DFT (LDA) gives CrVS$_4$ (P$\bar{6}$m2) (biaxial ε$_∥$ = +1.5%, (0001) plane) a total magnetic moment per atom of 0.00 Bohr magnetons per atom.
DFT-PBEsol gives MgLaYO$_4$ (I4mm) a CBM effective mass of 0.53 mₑ.
DFT-PBEsol predicts that ZrTa5N6 (C2/m) has a volume of 10.7 Å³ per atom.
PET-OMat-S (machine-learned potential) predicts that ZrTa$_2$W$_2$C$_5$ (Imm2) has a lowest optical phonon frequency at Γ (imaginary shown as negative) of -28.06 cm-1.
DFT-PBEsol gives Ag$_2$H$_2$OSe (Pm) (under +1.5% shear between [010] and [100]) a mean nearest-neighbour distance of 1.566 angstrom, a min. Ag–1NN distance of 2.169 angstrom and a maximum distance from Ag to its first-shell neighbors of 2.354 angstrom.
DFT-PBE predicts that ordered Mg$_{0.5}$Cd$_{0.5}$S$_{0.5}$Se$_{0.5}$ (P3m1) has a lowest optical phonon frequency at Γ (imaginary shown as negative) of 58.29 cm-1.
rev-vdW-DF2 gives titanium (P6/mmm) (at 4 gigapascals) (remark: doubtful: the average over energy may be far from the value at the Fermi level itself, and can even change the other way) a DOS within ~0.2 eV of E$_F$ of 0.973 states/eV per atom.
DFT (LDA) predicts that YAlIn$_2$N$_4$ (Pmm2) has a calculated bandgap of 0.23 eV.
DFT (r2SCAN) predicts that Sb$_2$TiScO$_6$ (Pmm2) has a total magnetic moment per atom of 0.07 Bohr magnetons per atom.
DFT-PBE gives Zn$_3$SiO$_5$ (R3m) a directional harmonic mean hole mass ⟨1/m$_h$*⟩⁻¹ of 2.185 mₑ.
DFT (LDA) predicts that ordered Cd$_{0.2}$Hg$_{0.2}$Zn$_{0.6}$S (R3m) (biaxial ε$_∥$ = -1.5%, (11$\bar{2}$0) plane) has a directional harmonic mean hole mass ⟨1/m$_h$*⟩⁻¹ of 0.355 mₑ, a strain-induced change in total energy of 3.500 meV/atom and a mean in-plane normal stress in the tension-positive convention of -1.773 GPa.
LDA (VWN) predicts that ordered Hg$_{0.5}$Zn$_{0.5}$S (P3m1) ((0001)-plane biaxial strain: -3.6%, cell clamped out of plane) has a calculated bandgap of 0.33 eV.
HSE06@PBE predicts that PbBrI (R3m) (biaxial ε$_∥$ = +1.2%, (0001) plane) has a calculated E$_g$^dir of 3.089 eV.
optB88-vdW gives CoNi$_6$Cu (P4/mmm) (remark: doubtful: it includes the strain energy of another functional's geometry) a formation energy per atom of 0.02 eV/atom.
DFT (LDA) gives Sc4CuAgAl2 (P4/mmm) (-2% biaxial strain in the (001) plane) a cell parameter a of 4.571 angstrom, a lattice parameter c of 6.858 angstrom, a density of 4.695 g/cm³, a mean nearest-neighbour distance of 2.839 angstrom, a min. Ag–1NN distance of 2.896 angstrom and a maximum distance from Ag to its first-shell neighbors of 2.896 angstrom.
DFT-PBEsol gives Sr$_2$CeWS$_6$ (P4/mmm) (remark: doubtful) a total magnetic moment per atom of 0.05 Bohr magnetons per atom.
DFT (r2SCAN) gives Cu$_6$STe$_5$ (Pmm2) (biaxial ε$_∥$ = +1%, (001) plane) (remark: doubtful: it includes the strain energy of another functional's geometry) a strain-induced change in total energy of -0.583 meV/atom.
DFT-PBE gives rock-salt ZrN (Fm-3m) an elastic tensor component C$_{44}$ of 120.6 GPa, a VRH Poisson's ratio of 0.248, an isotropic aggregate V$_P$ of 7.928 km s⁻¹, a transverse acoustic velocity v$_T$ in polycrystalline form of 4.588 km s⁻¹ and a Debye temperature Θ$_D$ from the average sound velocity of 659.7 K. In the lab, it shows a C44 of 138 GPa (295 K, neutron scattering), a Poisson's ratio of 0.26 and a Debye temperature of 515 K (B1, calorimetric, computed per mole of metal atoms, not per mole of all atoms, low-temperature specific heat).
DFT-PBEsol gives PbSc$_2$ZrO$_6$ (P2$_1$/c) a volume of 14.6 Å³ per atom.
PET-OMat-S (machine-learned potential) predicts that silver gallium telluride (I$\bar{4}$2d) has an elastic tensor component C$_{44}$ of 21.48 GPa, a VRH Poisson's ratio of 0.325, an isotropic aggregate V$_P$ of 3.281 km s⁻¹, a transverse acoustic velocity v$_T$ in polycrystalline form of 1.669 km s⁻¹ and a Debye temperature Θ$_D$ from the average sound velocity of 175.9 K. As measured, it has a longitudinal speed of sound of 2.99 km/s and a Debye temperature of 212 K (chalcopyrite).
DFT-PBE predicts that a 2D sheet of ZrSnS$_4$ has a calculated bandgap of 0.31 eV.
hybrid DFT (HSE06) gives InGa$_2$PAs$_2$ (P3m1) a calculated E$_g$^dir of 0.883 eV.
HSE06@PBE predicts that Sn3N4 (P31c) has a calculated bandgap of 1.44 eV. Experiment gives Sn3N4 (γ, spinel, Fd-3m) a band gap of 1.55 eV.
DFT-PBE predicts that HfTaSi (Amm2) (+3% strain along [010], no Poisson relaxation) has a calculated bandgap of 0.00 eV.